When P1 Pt6 Y2(0001) (R-3m) (slab thickness = 11.3 Å) is calculated with N12 (remark: doubtful: it includes the strain energy of another functional's geometry), the surface energy per unit area is 1.01 J/m^2. We ran r2SCAN+D3(BJ) on a free-standing 2D crystal of I2 O1 Th1 (R3m) (2L) and found that its energy of cleavage is 0.26 J/m^2. When Al2 Mo1 Ti3(11-20) (P-3m1) (slab thickness = 8.9 Å) is calculated with GGA-PBEsol, the surface energy per unit area is 2.32 J/m^2. When Ga1 La3 Se4 Y2 (Cm) is calculated with GGA-PBEsol, the mean density of states in a window of roughly ±0.4 eV centred on EF is 0.450 states/eV per atom and the mixing energy relative to La5GaSe4 and Y5GaSe4 in the I4/m structure is 17.45 meV atom⁻¹. When Hf3 Si1(111) (Pm-3m) (slab thickness = 9.7 Å) is calculated with HSE06, the work function Φ is 4.14 eV. We ran r2SCAN+rVV10 on indium replacing iron (15-fold site) in Fe5 Si3 (P63/mcm) (1 out of 20) and found that its substitution energy is 1.82 eV. When Fe3 Mn1 Ni1(110) (I4mm) (slab thickness = 7.9 Å) is calculated with SOGGA, the magnetic moment is 1.88 μB/atom. We ran HSE06 on boron replacing gallium in Al3 As1 Ga1 P3 (Cm) (1 out of 4) and found that its calculated largest eigenvalue gap in the neighborhood of the Fermi level is 2.046 eV and its calculated energy gap between occupied and unoccupied states is 2.046 eV. When In2Al2Se3Te (Pm) is calculated with AK13 (remark: doubtful), the average electron effective mass is 0.49 m₀. When arsenic replacing antimony (site 1 of 3) in Bi1 S6 Sb3 (P21/m) (8.33% As substitution) is calculated with HSE06, the lattice constant a is 11.68 Å, the b-axis length is 3.853 Å, the unit-cell parameter c is 12.05 Å, the average of the 3 shortest interatomic distances from the doping site is 2.312 Å and the relative variation of the volume per atom is 1.377 %. We ran SCAN on O6 Ru1 Sn1 Sr2 (C2/m) (remark: doubtful: the run may have ended in a false, metastable or unconverged electronic or spin state) and found that its magnetic moment is 0.00 μB/atom. When Pt8 Sn1(100) (I4/mmm) (slab thickness = 8.4 Å) is calculated with r2SCAN+D3(BJ)+SOC (remark: doubtful: it includes the strain energy of another functional's geometry), the surface energy per unit area is 2.52 J/m^2. Experiment gives ZrS1.5Se0.5 (alloy, P-3m1) an ionisation energy of 6.74 eV ((001) face, photoemission threshold). When a sheet of Zr2S3Se (Pmn21) (1 layer) is calculated with r²SCAN, the ionisation energy is 6.43 eV. When germanium replacing silicon in Sc3 Si1 Te2 (C2/m) (1 out of 6) is calculated with r²SCAN, the lattice constant a is 7.030 Å, the b-axis length is 12.17 Å, the unit-cell parameter c is 7.122 Å, the average of the 6 shortest interatomic distances from the doping site is 2.727 Å and the relative variation of the volume per atom is 0.138 %. When Cr2 Mn1 (P-3m1) is calculated with r2SCAN+rVV10, the atomic volume is 11.0 Å³/atom. We ran optB88-vdW on a neutral Ag vacancy (site 1 of 2) in Ag2SnAsSe4 (P1) (32-atom cell, from the pure elements) (remark: doubtful: it includes the strain energy of another functional's geometry) and found that its ΔEf is 0.82 eV.